[LDA] KRbCu2O3 [R-3m]: near-Fermi-level density of states (DOS, window half-width ≈ 0.2 eV) = 0.497 states/eV per atom
[r2SCAN] trigonal CuZnO2 [P3m1, trigonal]: near-Fermi-level density of states (DOS, window half-width ≈ 0.2 eV) = 0.637 states/eV per atom, mean carrier speed at the Fermi energy = 2.246 10⁵ m/s
[PBE] orthorhombic Hg2NaAlAs2 [Ibam, orthorhombic], using the K2NaAlAs2 cell parameters: ⟨dNN⟩ = 2.725 Å, average distance from the Hg site to its 14 nearest neighbors = 3.813 Å
[RPBE] trigonal SrZn2Sb2 [P-3m1, trigonal], ε = +3% along [11-20], all other strain components zero: elastic strain energy = 5.919 meV/atom, applied uniaxial stress (σ > 0 for tension) = 2.092 GPa
[BLYP] Sn2GeSiO8 [Pmmm] (remark: without LO-TO splitting): highest phonon wavenumber at q = 0 (without LO–TO splitting) = 788 cm^-1
[revPBE] tetragonal Pt3Fe [P4/mmm, tetragonal]: near-Fermi-level density of states (DOS, window half-width ≈ 0.4 eV) = 0.941 states/eV per atom, largest local spin magnetic moment μ_spin = 3.273 μB [expt.: Pt3Fe (Pm-3m): ordered moment = 3.3 μB (for Fe, neutron diffraction)]
[optB88-vdW] monoclinic SnSi5C2Ge4 [Pm, monoclinic]: atomic volume = 19 A^3/atom
[PBEsol] monoclinic Au3InSb [P2/m, monoclinic], -3% uniaxial strain parallel to [001] (remark: doubtful): elastic strain energy = 3.657 meV/atom
[RPBE] Zn2In2O5, 2D form, using the Cd2In2O5 cell parameters: valence band maximum below the vacuum level = 7.4 eV
[PBEsol] monoclinic RuPdNi2Si2Ge2 [Pm, monoclinic]: atomic volume = 14 A^3/atom
[PBE+D3(BJ)] Zn2PBr [R3m]: formation enthalpy = -0.4 eV per atom
[PBEsol] breithauptite (nickel antimonide): near-Fermi-level density of states (DOS, window half-width ≈ 0.2 eV) = 0.503 states/eV per atom, mean carrier speed at the Fermi energy = 6.154 10⁵ m/s
[PET-OMAD-S+D3(BJ) (machine-learned potential)] tetragonal ordered In0.5Al0.5P [P-4m2, tetragonal], ε = +1% along [110], all other strain components zero: lowest optical-branch frequency at the BZ center (negative for an imaginary mode) = 86.02 cm^-1
[GFN1-xTB (tight binding)] beta-silicon nitride [P6_3/m, hexagonal], +2% biaxial strain parallel to (11-20): harmonic mean of the directional hole effective masses = 1.661 m_0, elastic strain energy = 9.537 meV/atom, mean in-plane stress (negative in compression) = 6.629 GPa
[SevenNet-0 (machine-learned potential)] tetragonal NbRuCoAl [P4mm, tetragonal], biaxially strained by -2.4% in the (001) plane, cell otherwise fixed (remark: doubtful: it relaxed to a cell whose proportions differ from the given one's by over 8%; without LO-TO splitting): highest phonon wavenumber at q = 0 (without LO–TO splitting) = 360 cm^-1
[HSE06@PBE] β-gallium oxide [C2/m, monoclinic], +2% biaxial strain parallel to (100): theoretical lowest direct bandgap = 3.910 eV [expt.: unstrained Ga2O3 (β, C2/m): smallest direct gap = 4.9 eV (ARPES)]
[r2SCAN] In4P2AsSb [P-4m2], +1.5% biaxial strain in the (001) plane: atomic volume = 29 A^3/atom
[PBEsol] monoclinic SnGeSeTe [Cm, monoclinic]: atomic volume = 26 A^3/atom
[rev-vdW-DF2] monoclinic ordered GeSe0.75Te0.25 [Pm, monoclinic], -1% biaxial strain parallel to (001) (remark: doubtful: the gap is so narrow that the bands may be inverted): effective mass of electrons = 0.23 m_0
[PET-OMAD-S (machine-learned potential)] orthorhombic SbGaS2Te [Imm2, orthorhombic]: lowest optical-branch frequency at the BZ center (negative for an imaginary mode) = -154.9 cm^-1
[HSE06] tetragonal ordered Ti0.25Zr0.75O2 [I4/mmm, tetragonal]: theoretical lowest direct bandgap = 3.317 eV
[LDA] monoclinic ScAlO3 (scandium aluminate) [C2/m, monoclinic], +1.5% biaxial strain parallel to (001): theoretical bandgap = 4.0 eV
[PET-OMat-S (machine-learned potential)] RuRhGa2 [P4/mmm]: atomic volume = 14 A^3/atom
[rev-vdW-DF2] monoclinic ordered Sn0.625Ge0.375O [Cm, monoclinic], P = 0.5 GPa (remark: doubtful: the cell's symmetry or starting geometry may have kept it from a lower structure): theoretical bandgap = 1.3 eV